Calculated properties

compound  space group  case  method  computed band gap [eV]  measured
Zr4GaO2S  P-6m2  on the lattice of Zr4GaN2S  AM05  0.0  -
CdHgS2  No. 160  at 6 GPa  HSE06 hybrid DFT  1.2  -
CaNb2Ir2  No. 139  -  HISS  0.0  -
Sn3GeS4  No. 6  -  r2SCAN meta-GGA  1.0  Ge0.25Sn0.75S (Pnma): band gap 1.27 eV (nanostructure, diffuse reflectance)